First-principles data

W2MoN3 (space group P1) was studied in PBEsol, where its density of states within about 0.4 eV of the Fermi level equals 0.542 states/eV per atom.
Cadmium substituting for lithium (CdLi) in lithium fluoride (LiF) (space group I4/mmm) ((001)-oriented, in-plane biaxial strain of +0.5%, 1 of 16 sites doped) was studied in PBE, where its lattice constant a equals 2.885 Å, its lattice constant c equals 4.595 Å, its mean distance from the doped site to its 6 nearest neighbours equals 2.455 Å and its change in volume per atom equals 13.37 %.
Within MACE-MPA-0 (machine-learned potential), silver substituting for sodium (AgNa) in Na2Be2O3 (space group P21/c) (1/8 substitution) is found to have a substitution energy of 2.90 eV.
A neutral O vacancy (site 4 of 8) in Zn2GaAl3O8 (space group Cm) (28-atom cell, from the pure elements) was studied in r2SCAN (remark: doubtful: it includes the strain energy of another functional's geometry), where its formation energy equals 3.53 eV.
CdInAlO4 (space group R3m) was studied in PBEsol (remark: doubtful: it includes the strain energy of another functional's geometry), where its formation energy equals -1.96 eV per atom.
Within PBEsol, a neutral C vacancy (next to 2 Si) in PbSi3C4 (space group Pmm2) (32-atom cell) is found to have a theoretical widest gap near the Fermi level of 1.059 eV and a theoretical gap between filled and empty levels of 0.000 eV.
CoNi2Cu (space group Pmm2) was studied in MACE-MPA-0 (machine-learned potential), where its lowest optical phonon at the zone centre (negative if imaginary) equals 123.0 cm⁻¹.
The (11-20) surface plane of omega-titanium (4.6 Å thick layer) was studied in r2SCAN, where its theoretical band gap equals 0.00 eV. Experimentally, bulk Ti (P63/mmc) has a band gap of 0 eV (a metal, no gap).
Chlorine substituting for selenium (ClSe) in a sheet of ordered TiSTe0.25Se0.75 (1/9 substitution) was studied in PBEsol, where its substitution energy equals -0.87 eV.
ordered SiSe1.5S0.5 (space group C2) was studied in SevenNet-l3i5+D3(BJ) (machine-learned potential), where its shear modulus (Hill average) equals 17.28 GPa, its Young's modulus (Hill average) equals 42.49 GPa, its highest zone-centre vibration of the computed cell equals 484.8 cm⁻¹, its energy of mixing from SiS2 and SiSe2 in the I-42d structure equals 5.424 meV/atom, its Poisson's ratio (Hill average) equals 0.229 and its longitudinal speed of sound in a polycrystal equals 3.627 km/s.
Within HSE06@PBE, the (11-20) surface plane of rhombohedral BiAlO3 (space group R3c) (10.7 Å thick layer) is found to have an electron affinity of 3.46 eV.
Within AM05, the (001) surface plane of cesium monosilicide (CsSi) (space group Cmcm) (5.8 Å thick layer) is found to have a density of states within about 0.2 eV of the Fermi level of 1.040 states/eV per atom.